Simulation summary

When yttrium indium scandium telluride (YInSc2Te2) in P4mm (+1.6% biaxial (001) strain at constant perpendicular cell length) is calculated with DFT (r2SCAN) (remark: without LO-TO splitting), the top zone-centre optical mode is 248 1/cm.

When Ti2VAu intermetallic in Ama2 is calculated with DFT-PBEsol (remark: without LO-TO splitting), the top zone-centre optical mode is 346 1/cm.

When L12 TaCo3 in Pm-3m (+0.8% biaxial strain in the (111) plane) is calculated with PET-MAD-S 1.6 (machine-learned potential) (remark: without LO-TO splitting), the top zone-centre optical mode is 259 1/cm.

We ran WC on RbBrF6 in R-3m (remark: without LO-TO splitting) and found that its top zone-centre optical mode is 536 1/cm. In experiments on RbBrF6 (R-3), the highest zone-centre phonon is 564 cm⁻¹ (powder, Raman spectroscopy at room temperature).

When CsHO in Cmc21 (-3% biaxial strain in the (001) plane) is calculated with hybrid DFT (HSE06) (remark: without LO-TO splitting), the top zone-centre optical mode is 3720 1/cm.

When HgGeF6 in R-3 is calculated with hybrid DFT (HSE06) (remark: without LO-TO splitting), the top zone-centre optical mode is 644 1/cm.

When Nb3Ru intermetallic in Fm-3m (at a pressure of 5 GPa) is calculated with AM05 (remark: without LO-TO splitting), the top zone-centre optical mode is 248 1/cm.

When BaSrMgMoO6 in F-43m (at a pressure of 10 GPa) is calculated with DFT (r2SCAN) (remark: without LO-TO splitting), the top zone-centre optical mode is 863 1/cm.